Q: What does hybrid DFT (HSE06) give for alpha-SrCN2 (Pnma)?
A: The a is 12.49 Å, the unit-cell edge length b is 3.975 Å and the c-axis lattice parameter is 5.406 Å.
Experiment gives it a = 12.41, b = 3.963, c = 5.389 Å (single crystal, single-crystal X-ray diffraction, on the paper's own axes).

Q: What does DFT (r2SCAN) give for S<sub>N</sub> (site 2 of 2) in AlTi<sub>4</sub>N<sub>3</sub> (P6<sub>3</sub>/mmc) (4.17% S)?
A: The a is 3.000 Å, the c-axis lattice parameter is 23.46 Å, the ⟨d⟩ from the doped site to its 6 NNs is 2.245 Å and the relative change in volume per atom is 1.585 %.